Simulation summary

Crystal & Space group & System & Theory & Result & experimental value \\
\hline
Zn4S3Te & Cm & at 2 GPa & HSE06@PBE & calculated smallest direct gap 1.785 eV & - \\
hexagonal BaTiO$_{3}$ & P6$_{3}$/mmc & -2% uniaxial strain along [1-100] & HSE06+D3(BJ)-ATM & calculated smallest direct gap 3.311 eV & unstrained BaTiO3 (tetragonal, P4mm): smallest direct gap = 3.05 eV (single crystal, 298 K, from k^2 extrapolation, optical absorption edge) \\
Si5P6O25 & R-3 & +3.6% biaxial strain in the (0001) plane & GGA-PBEsol & calculated E$_{gap}$ 5.07 eV & - \\
SiSe$_{2}$ & P6$_{3}$/mmc & - & GGA-PBE & mass density 2.014 g cm⁻³; mean nearest-neighbor separation 2.318 Å; cell length a 7.566 Å; lattice parameter c 12.37 Å; ⟨d$_{NN}$⟩ (Se site, 2-fold coordination) 2.318 Å & SiSe2 (phase not stated): density = 3.665 g/cm³ \\
Pb2SSe & P4/nmm & - & rVV10 & V/N 28.9 Å³/atom & - \\
ScCu$_{2}$GaO$_{4}$ & P-3m1 & +3% biaxial strain in the (0001) plane, other dimensions held & r²SCAN & calculated smallest direct gap 1.679 eV & - \\
Au$_{2}$ClBr & I4$_{1}$md & -2.4% biaxial strain in the (001) plane & SevenNet-0+D3(BJ) (machine-learned potential) & strain energy per atom 2.728 meV atom⁻¹; avg. in-plane stress (+ = tension) -0.686 GPa & - \\
Ti$_{3}$NbC$_{4}$ & P-43m & -1% uniaxial strain along [110] & GFN1-xTB (tight binding) & strain energy per atom 0.303 meV atom⁻¹; uniaxial stress (+ tensile, − compressive) -0.882 GPa & - \\
Ge$_{2}$S$_{3}$Te & R-3m & - & SevenNet-l3i5 (machine-learned potential) & polycrystalline shear modulus in the Voigt-Reuss-Hill approximation 17.27 GPa; Young's modulus (Voigt–Reuss–Hill average) 45.52 GPa; single-crystal elastic constant C11 61.95 GPa; single-crystal elastic constant C12 26.52 GPa; single-crystal elastic constant C13 28.75 GPa; single-crystal elastic constant C33 88.37 GPa & - \\
Ti$_{2}$SeS & Pmm2 & +3.6% biaxial strain in the (010) plane, other dimensions held & DFT-LDA & mean nearest-neighbor separation 2.529 Å; minimum first-shell distance around S 2.508 Å; longest S bond length in the first coordination shell 2.517 Å & - \\
brookite TiO2 & Pbca & -1% uniaxial strain along [001] & GGA-PBE & V/N 11.0 Å³/atom & unstrained TiO2 (Pbca): volume = 10.72 Å³/atom (diffraction) \\
ScTeCl & - & free-standing 2D crystal & r²SCAN & electron affinity χ 4.92 eV & - \\